trigonal PtSeTe in P3m1 by LDA => average DOS within approximately ±0.2 eV of the Fermi level 0.341 states/eV per atom
cubic gallium germanide Ga$_3$Ge in Pm-3m by LDA (remark: doubtful) => average DOS within approximately ±0.2 eV of the Fermi level 0.345 states/eV per atom, mean Fermi velocity ⟨v$_F$⟩ 11.85 10⁵ m/s
rhombohedral NbBPb$_2$ in R3m by WC => theoretical E$_{gap}$ 0.00 eV
LuInGa2O6 in R3, on the lattice of ScInGa2O6 by HSE03 => theoretical lowest direct band-gap energy E$_{dir}$ 4.016 eV
cubic antiperovskite Li$_3$OBr by PBE+D3 => lowest q = 0 optical phonon frequency ν$_{opt}$ (minus sign if imaginary) 166.5 cm-1
trigonal Al$_4$Te$_2$SeS in P3m1 by PET-OMAD-S+D3(BJ) (machine-learned potential) => G$_H$ 19.85 GPa, Hill-averaged Young's modulus 50.04 GPa, second-order elastic constant C$_{11}$ 86.07 GPa, second-order elastic constant C$_{12}$ 24.95 GPa, second-order elastic constant C$_{13}$ 16.08 GPa, second-order elastic constant C$_{33}$ 45.27 GPa
cubic sodium antimonide NaSb$_2$ in Fd-3m by r2SCAN (remark: doubtful) => average DOS within approximately ±0.2 eV of the Fermi level 0.297 states/eV per atom
orthorhombic In$_3$N$_2$Sb in Imm2 by r2SCAN+rVV10 (remark: doubtful: it includes the strain energy of another functional's geometry) => enthalpy of formation 0.02 eV/atom
Hf2WSiC4 in P3m1, at 4 GPa by PBEsol => volume 13.2 A^3/atom
trigonal Zn$_2$STe in P3m1 by PBEsol => lattice constant a 4.038 angstrom, c 6.646 angstrom, mass per unit volume 5.139 g/cm^3, nearest-neighbor distance averaged over all atoms 2.402 angstrom, d$_{min}$(Zn–first shell) 2.314 angstrom, longest Zn–X distance (X = first-shell neighbor) 2.628 angstrom
hexagonal intermetallic AlCu in P-6m2, uniaxially strained by +2% along [1-100] by EAM (force field) => volume 12.9 A^3/atom [experiment: unstrained AlCu (C2/m): volume 14.03 Å³/atom (diffraction)]
monoclinic Al$_3$B$_5$As$_8$ in Cm, (010) biaxial strain, ε$_∥$ = +2%, ε$_⊥$ = 0 by PET-MAD-S 1.6 (machine-learned potential) => E(ε) − E(0) 9.612 meV per atom, average in-plane stress (tensile positive) 4.185 GPa